Calculated properties

Co$_{3}$O$_{4}$ [Fd$\bar{3}$m] was studied in vdW-DF-cx (remark: without LO-TO splitting), where its highest zone-center phonon frequency equals 639 cm-1. As measured, Co3O4 (Fd-3m) has a highest zone-centre phonon of 697 cm⁻¹ (spinel, powder, Raman).